Within r²SCAN, SrB5O7F3 (Cmc2_1) is found to have an optical permittivity ε_opt of 2.31, an ε0 − ε∞ of 2.49, a RI of 1.52, an optical anisotropy Δn of 0.098, a reflectivity below the band gap of 0.043 and an electronic polarizability αe of 12.8 Å³ per formula unit.
Within r2SCAN+rVV10 and HSE06, C22H22MnN8O6S2 (P-1) is found to have an optical permittivity ε_opt of 2.63, a RI of 1.62, an optical anisotropy Δn of 0.122, a reflectivity below the band gap of 0.056, an electronic polarizability αe of 53.1 Å³ per formula unit and a maximum polar-mode LO frequency ωLO of 3351 1/cm.
Sn2CaBaO6 (Pmn2_1) was studied in r²SCAN, where its optical permittivity ε_opt equals 4.18, its ε0 − ε∞ equals 12.4, its RI equals 2.04, its optical anisotropy Δn equals 0.008, its reflectivity below the band gap equals 0.118 and its electronic polarizability αe equals 16.4 Å³ per formula unit.
AlMnF5 (C2/c) was studied in r2SCAN+U and HSE06, where its optical permittivity ε_opt equals 2.04, its ε0 − ε∞ equals 5.18, its RI equals 1.43, its optical anisotropy Δn equals 0.010, its reflectivity below the band gap equals 0.031 and its electronic polarizability αe equals 5.16 Å³ per formula unit.
TbAg(C2O4)(SO4)·H2O (C2/m) was studied in HSE, where its optical permittivity ε_opt equals 2.72, its RI equals 1.65, its optical anisotropy Δn equals 0.092, its reflectivity below the band gap equals 0.060 and its electronic polarizability αe equals 16.4 Å³ per formula unit.
Within HSE, NbTa9O25 (I-4) is found to have an optical permittivity ε_opt of 4.33, a RI of 2.08, an optical anisotropy Δn of 0.069, a reflectivity below the band gap of 0.123 and an electronic polarizability αe of 60.1 Å³ per formula unit.
SnCa2O4 (Imma) was studied in HSE, where its optical permittivity ε_opt equals 3.23, its RI equals 1.80, its optical anisotropy Δn equals 0.092, its reflectivity below the band gap equals 0.081 and its electronic polarizability αe equals 10.4 Å³ per formula unit.
Measurements on Al0.5Ga0.5N (alloy, P63mc) find an electronic permittivity of 4.4 (film, in the basal plane, infrared ellipsometry). CuAu-ordered AlGaN2 (P-4m2) was studied in r²SCAN, where its optical permittivity ε_opt equals 4.80, its ε0 − ε∞ equals 4.06, its RI equals 2.19, its optical anisotropy Δn equals 0.005, its reflectivity below the band gap equals 0.139 and its electronic polarizability αe equals 5.81 Å³ per formula unit.
Within r2SCAN and r2SCAN+rVV10, C5H9ErN2O8 (C222_1) is found to have an optical permittivity ε_opt of 2.50, an ε0 − ε∞ of 3.49, a RI of 1.58, an optical anisotropy Δn of 0.072, a reflectivity below the band gap of 0.051 and an electronic polarizability αe of 19.8 Å³ per formula unit.
Within HSE, Zn3P2S8 (P-4n2) is found to have an optical permittivity ε_opt of 4.94, a RI of 2.22, an optical anisotropy Δn of 0.029, a reflectivity below the band gap of 0.144 and an electronic polarizability αe of 37.8 Å³ per formula unit.
Within r²SCAN, CuAgBa2Te2F2 (P-4m2) is found to have an optical permittivity ε_opt of 5.88, an ε0 − ε∞ of 9.28, a RI of 2.42, an optical anisotropy Δn of 0.384, a reflectivity below the band gap of 0.173 and an electronic polarizability αe of 28.5 Å³ per formula unit.
Y2VO4(AsO4) (I-4m2) was studied in r²SCAN, where its optical permittivity ε_opt equals 3.65, its ε0 − ε∞ equals 6.51, its RI equals 1.91, its optical anisotropy Δn equals 0.160, its reflectivity below the band gap equals 0.098 and its electronic polarizability αe equals 17.7 Å³ per formula unit.
Within HSE, Y2C3O9 (I2_13) is found to have an optical permittivity ε_opt of 2.56, a RI of 1.60, an optical anisotropy Δn of 0.000, a reflectivity below the band gap of 0.053 and an electronic polarizability αe of 15.5 Å³ per formula unit.
SrPdSe2O6 (C2/c) was studied in HSE, where its optical permittivity ε_opt equals 3.44, its RI equals 1.85, its optical anisotropy Δn equals 0.300, its reflectivity below the band gap equals 0.089 and its electronic polarizability αe equals 17.0 Å³ per formula unit.
Within HSE, Cr3ScMg2Se8 (R-3m) is found to have an optical permittivity ε_opt of 7.37, a RI of 2.71, an optical anisotropy Δn of 0.099, a reflectivity below the band gap of 0.213 and an electronic polarizability αe of 51.6 Å³ per formula unit.
Sc2Zr5O13 (R3) was studied in HSE, where its optical permittivity ε_opt equals 4.52, its RI equals 2.13, its optical anisotropy Δn equals 0.008, its reflectivity below the band gap equals 0.130 and its electronic polarizability αe equals 29.6 Å³ per formula unit.
Within r²SCAN, SnGeSi2 (I-42d) is found to have an optical permittivity ε_opt of 14.2, an ε0 − ε∞ of 0.11, a RI of 3.77, an optical anisotropy Δn of 0.018, a reflectivity below the band gap of 0.337 and an electronic polarizability αe of 18.7 Å³ per formula unit.
Ba2GeTe2F2 (P-4m2) was studied in r2SCAN and r2SCAN+rVV10, where its optical permittivity ε_opt equals 6.47, its ε0 − ε∞ equals 9.76, its RI equals 2.54, its optical anisotropy Δn equals 0.446, its reflectivity below the band gap equals 0.190 and its electronic polarizability αe equals 31.1 Å³ per formula unit.
Within HSE, TaK3Se4 (Pnma) is found to have an optical permittivity ε_opt of 3.93, a RI of 1.98, an optical anisotropy Δn of 0.041, a reflectivity below the band gap of 0.109 and an electronic polarizability αe of 30.1 Å³ per formula unit.
Within HSE, LaAu2S4O16 (C2/m) is found to have an optical permittivity ε_opt of 2.97, a RI of 1.72, an optical anisotropy Δn of 0.303, a reflectivity below the band gap of 0.070 and an electronic polarizability αe of 32.3 Å³ per formula unit.
Nb3HfO6 (R-3) was studied in HSE, where its optical permittivity ε_opt equals 5.66, its RI equals 2.38, its optical anisotropy Δn equals 0.055, its reflectivity below the band gap equals 0.167 and its electronic polarizability αe equals 20.3 Å³ per formula unit.
Within r2SCAN and HSE06, Ca3Cu3(PO4)4 (P21/c) is found to have an optical permittivity ε_opt of 2.90, a RI of 1.70, an optical anisotropy Δn of 0.077, a reflectivity below the band gap of 0.068, an electronic polarizability αe of 29.4 Å³ per formula unit and a maximum polar-mode LO frequency ωLO of 1186 1/cm.
Within HSE, Y2CaF8 (Fmm2) is found to have an optical permittivity ε_opt of 2.15, a RI of 1.47, an optical anisotropy Δn of 0.029, a reflectivity below the band gap of 0.036 and an electronic polarizability αe of 10.6 Å³ per formula unit.
Ru2Eu5O12 (C2/m) was studied in HSE, where its optical permittivity ε_opt equals 5.66, its RI equals 2.38, its optical anisotropy Δn equals 0.743, its reflectivity below the band gap equals 0.166 and its electronic polarizability αe equals 38.1 Å³ per formula unit.
Within HSE, MnCaBaTe3 (Cmcm) is found to have an optical permittivity ε_opt of 6.17, a RI of 2.48, an optical anisotropy Δn of 0.066, a reflectivity below the band gap of 0.182 and an electronic polarizability αe of 30.2 Å³ per formula unit.
Within r2SCAN+U and HSE06, W2CrNaO8 (P2/c) is found to have an optical permittivity ε_opt of 4.16, an ε0 − ε∞ of 8.44, a RI of 2.04, an optical anisotropy Δn of 0.281, a reflectivity below the band gap of 0.117 and an electronic polarizability αe of 17.0 Å³ per formula unit.
Ba2SiTe2S2 (P2_1/m) was studied in r2SCAN and r2SCAN+rVV10, where its optical permittivity ε_opt equals 5.52, its ε0 − ε∞ equals 5.08, its RI equals 2.35, its optical anisotropy Δn equals 0.103, its reflectivity below the band gap equals 0.162 and its electronic polarizability αe equals 31.5 Å³ per formula unit.
Within r2SCAN and HSE06, AgBiPdF6 (P42nm) (remark: has imaginary modes) is found to have an optical permittivity ε_opt of 2.90, a RI of 1.70, an optical anisotropy Δn of 0.052, a reflectivity below the band gap of 0.068, an electronic polarizability αe of 13.7 Å³ per formula unit and a maximum polar-mode LO frequency ωLO of 464 1/cm.
Experiment gives Li2SiO3 (Cmc21) a refractive index of 1.611 (at 589 nm, greatest principal value, quoted from Merwin in Kracek). Li2SiO3 (Cmc21) was studied in r²SCAN, where its optical permittivity ε_opt equals 2.56, its ε0 − ε∞ equals 3.49, its RI equals 1.60, its optical anisotropy Δn equals 0.023, its reflectivity below the band gap equals 0.053 and its electronic polarizability αe equals 4.78 Å³ per formula unit.
Within HSE, SrPuO4 (C2/m) is found to have an optical permittivity ε_opt of 6.05, a RI of 2.46, an optical anisotropy Δn of 0.636, a reflectivity below the band gap of 0.178 and an electronic polarizability αe of 12.2 Å³ per formula unit.
Within HSE, MgGaAlO4 (P4122) is found to have an optical permittivity ε_opt of 3.10, a RI of 1.76, an optical anisotropy Δn of 0.000, a reflectivity below the band gap of 0.076 and an electronic polarizability αe of 6.81 Å³ per formula unit.
Within HSE, Bi3YO6 (R-3) is found to have an optical permittivity ε_opt of 4.80, a RI of 2.19, an optical anisotropy Δn of 0.088, a reflectivity below the band gap of 0.139 and an electronic polarizability αe of 23.1 Å³ per formula unit.